Within HSE06@PBE, rutile magnesium difluoride (under biaxial strain of -1% in the (001) plane) is found to have a calculated min. direct gap of 9.524 eV. Experiment gives unstrained MgF2 (P42/mnm) a band gap of 12.4 eV (reflectance).